Simulation summary

Hf4N2AsTe [P-6m2] by r²SCAN+D3(BJ) -> formation energy -1.3 eV/atom
Sc4In3N7 [R-3m] by PBEsol -> elastic constant C13 99.76 GPa, elastic constant C33 388.8 GPa, elastic constant C44 114.6 GPa, Poisson's ratio (Hill average) 0.232, longitudinal speed of sound in a polycrystal 7.686 km/s, transverse speed of sound in a polycrystal 4.539 km/s
La2NiSb [Amm2], on the lattice of Sc2NiSb by LDA -> density of states within about 0.2 eV of the Fermi level 0.696 states/eV per atom, mean Fermi velocity 3.844 10⁵ m/s
Ca2Y4SO7 [R3m], on the lattice of Ca2In4SO7 by r²SCAN+D3(BJ)-ATM (remark: without LO-TO splitting) -> highest zone-center phonon 606 cm-1
InAl5AsSb5 [P3m1], at p = 6 GPa by B1WC -> theoretical band gap 1.6 eV
ZrCoAs [F-43m], biaxial ε_∥ = +1.2%, (001) plane by PET-OMat-S (machine-learned potential) -> volume 17 Å³/atom
NaLa2TaSO5 [Pc] by r2SCAN -> mean distance from O to its nearest neighbour 1.978 Å, mean distance from S to its nearest neighbour 2.586 Å
ZrPt2Ni [P4/mmm] by EAM (force field) (remark: doubtful: it relaxed to a cell whose proportions differ from the given one's by over 8%) -> shear modulus (Hill average) 44.52 GPa, Young's modulus (Hill average) 122.9 GPa, elastic constant C11 226.1 GPa, elastic constant C12 174.0 GPa, elastic constant C13 146.5 GPa, elastic constant C33 179.7 GPa
BaScIn2 [P4/mmm], using the BaYIn2 cell parameters by r²SCAN+SOC -> theoretical band gap 0.0 eV
Cu3AuSb8 [C2/m] by PBEsol -> density of states within about 0.4 eV of the Fermi level 0.448 states/eV per atom, shear modulus (Hill average) 22.52 GPa, Young's modulus (Hill average) 61.76 GPa, highest zone-centre vibration of the computed cell 200.8 cm⁻¹, energy of mixing from CuSb2 and AuSb2 in the Pnnm structure -0.370 meV/atom, Poisson's ratio (Hill average) 0.371
spinel ZnGa2O4 [Fd-3m], under uniaxial strain of +3% in the [110] direction by B1WC -> theoretical band gap 3.9 eV
TlAsF6 [R-3], +1.5% biaxial strain in the (11-20) plane by r²SCANh -> theoretical band gap 6.3 eV
YTeBr [Pmmn], biaxial ε_∥ = -1%, (001) plane by evGW0@PBEsol -> theoretical smallest direct gap 2.499 eV
Ta3WCo2 [Fmm2] by OFR2 -> formation energy -0.2 eV/atom
RbNa5P2 [P3m1] by PBEsol -> formation energy -0.3 eV/atom
Ba2ZrTiO6 [Fm-3m], under uniaxial strain of -0.75% in the [111] direction by WC -> theoretical band gap 2.3 eV [experiment: unstrained Ba2ZrTiO6 (alloy, Pm-3m): band gap 3.3 eV (diffuse reflectance)]
Ti3ZrC2As2 [P3m1] by TM -> density of states within about 0.2 eV of the Fermi level 0.658 states/eV per atom
Zr2MoAu [P4/mmm] by r2SCAN -> lattice constant a 3.415 Å, lattice constant c 6.582 Å, density 10.28 g/cm³, mean distance to the nearest neighbour 2.897 Å
ZrAuCuIn [F-43m] by r2SCAN -> electron-phonon coupling constant λ 0.546, electrons' mean free path at 300 K 5.003 nm
fluorite CeO2, -4.5% equibiaxial strain in (110), other strain components zero by PBEsol -> static dielectric constant 22 [experiment: unstrained CeO2 (Fm-3m): static permittivity 26 (bulk)]
Ti4GaSi [I422] by PBEsol -> density of states within about 0.2 eV of the Fermi level 0.832 states/eV per atom, shear modulus (Hill average) 81.59 GPa, Young's modulus (Hill average) 204.0 GPa, elastic constant C11 204.5 GPa, elastic constant C12 100.6 GPa, elastic constant C13 88.83 GPa
Na2InRhCl6 [R3], using the Na2LiRhCl6 cell parameters by mBEEF -> magnetic moment 0.2 μB/atom
BaVO2H [P4/mmm] by BLYP -> magnetic moment 0.4 μB/atom
NbRu7 [P-6m2] by HSE06 -> theoretical band gap 0.0 eV
TiNb2AlC3 [R3m] by PBEsol (remark: without LO-TO splitting) -> highest zone-center phonon 685 cm-1
Cu2MnZrTe4 [Fmm2] by DD-PBE0 -> theoretical band gap 1.0 eV
LaCd [R-3m] by LDA -> theoretical band gap 0.0 eV
ScV3Ru4 [P4/mmm] by MACE-MPA-0 (machine-learned potential) -> formation energy -0.4 eV/atom
LuCo4Au [F-43m] by PBEsol+DMFT -> theoretical band gap 0.0 eV
ordered In0.625Al0.375Sb [R3m] by HSEsol+SOC -> theoretical smallest direct gap 0.656 eV
Y2C electride [R-3m] by r²SCAN+SOC -> formation energy -0.5 eV/atom
ordered Sn0.3Si0.7 [I-4m2] by SevenNet-l3i5 (machine-learned potential) (remark: without LO-TO splitting) -> highest zone-center phonon 429 cm-1